Simulation summary

When orthorhombic InGa2AlSb4 [Amm2, #38] is calculated with DFT-HSE06, the energy of formation is -0.24 eV per atom.
We ran DFT-HSE06 on tetragonal KCo2P2 [I4/mmm, #139] and found that its energy of formation is -0.37 eV per atom.
We ran r²SCAN+rVV10 on VMn2 [C2/m] (remark: doubtful) and found that its energy of formation is -0.11 eV per atom.
When hexagonal Sr2Hg2PAs [P-6m2, #187] is calculated with vdW-DF-C09, the energy of formation is -0.74 eV per atom.
When rhombohedral CaGeIn4O8 [R3m, #160] is calculated with r²SCAN+D3(BJ) (remark: doubtful: it includes the strain energy of another functional's geometry), the energy of formation is -1.96 eV per atom.
When cubic Cs2YAgBr6 [Fm-3m, #225] is calculated with MACE-MPA-0 (machine-learned potential), the energy of formation is -1.74 eV per atom.
When Ba9Te2Se [C2/m] is calculated with r²SCAN+SOC (remark: doubtful: it includes the strain energy of another functional's geometry), the energy of formation is -0.99 eV per atom.
When tetragonal LiAcPH [P4/nmm, #129] is calculated with DFT-PBEsol, the energy of formation is -0.97 eV per atom.
We ran DFT (LDA) on rhombohedral SrPbO3 [R-3, #148] and found that its energy of formation is -2.07 eV per atom. As measured, SrPbO3 (Pnma) has a formation enthalpy of -949.4 kJ/mol, or -1.968 eV/atom (powder, 298.15 K, isoperibol solution calorimetry in 6M HCl).
We ran DFT-PBEsol on KGeAs [R3m] and found that its energy of formation is -0.31 eV per atom.
When BaMgPO4F [C2/c] is calculated with WC, the energy of formation is -3.09 eV per atom.
When ullmannite-type IrBiTe is calculated with PET-MAD-S 1.6 (machine-learned potential), the energy of formation is -0.30 eV per atom.